DFT results

compound; symmetry; theory; remark; bulk modulus [GPa]; experiment
PbSn3Te4; Cmmm; PBEsol; -; 46; -
ZrTiSe₄Br₄; C2; MACE-MPA-0+D3(BJ) (machine-learned potential); -; 26; -
LiTaOsSn; F4̄3m; PET-OMat-S (machine-learned potential); -; 177; -
Na2AsPS4; P1; PET-OMat-S (machine-learned potential); -; 16; -
Ti6Ge2Si; P-62m; PBEsol; -; 144; -
FeC₂N₂SeS; Cm; rVV10; not the ground state; 25; -
ZrTaAlC; P6₃mc; PBEsol; -; 168; -
vacancy-ordered double perovskite Cs2ZrBr6; Fm-3m; rVV10; -; 17; -
RbKLiAs; P2₁/m; PBEsol; -; 17; -
Ta₄SbC₂As; P6̄m2; MACE-MPA-0 (machine-learned potential); -; 216; -
TaV₅Sn₆; Immm; PET-MAD-S 1.6 (machine-learned potential); -; 98; -
MgTiO3; C2/m; PET-OMAD-S (machine-learned potential); -; 120; MgTiO3 (R-3): bulk modulus = 161 GPa (single crystal, high-pressure single-crystal X-ray diffraction)
Be₂HgSSe₂; Cmc2₁; PBEsol; -; 73; -
AgSc₂AsSe₂; I4̄m2; LDA; -; 61; -
Na₂LaSbTe₄; P2/m; PET-OMat-S (machine-learned potential); -; 27; -
MnPt₅; Cmmm; PBEsol; -; 257; -
Mg₄HgZnTe₆; P3m1; SevenNet-l3i5 (machine-learned potential); -; 33; -
NbNi₄; I4/m; PET-OMat-S (machine-learned potential); -; 200; -
rock-salt LiBr; Fm-3m; LDA; -; 34; bulk modulus = 24.1 GPa (ultrasonic)
ZnSnBi₂; I4̄2d; HISS; -; 43; -
AuAgSn; F-43m; PET-OMAD-S (machine-learned potential); -; 86; -
SrS2; I4/mcm; r2SCAN; -; 53; -
Cd₃SSeTe; Imm2; PET-OMat-S (machine-learned potential); -; 43; -
K₂CdThTe₂S₂; P2/m; PET-MAD-S 1.6+D3(BJ) (machine-learned potential); -; 34; -
TiNbMoZn; P4mm; HSE06; -; 160; -
ScSn₂NbO₆; Amm2; r2SCAN; -; 97; -
AgCuZnSnTe4; I-4; PBEsol; -; 50; -
FeNbF₆; Fm3̄m; PBEsol; -; 86; -
TiGa₂Al; I4̄m2; HSE06; -; 115; -
MgCdZn4Se2Te4; C222; PET-OMAD-S (machine-learned potential); -; 48; -
Cd₂Zn₃SSe₄; R3m; PET-OMat-S (machine-learned potential); -; 52; -
Na3Li5Te4; P-43m; PET-OMat-S (machine-learned potential); -; 23; -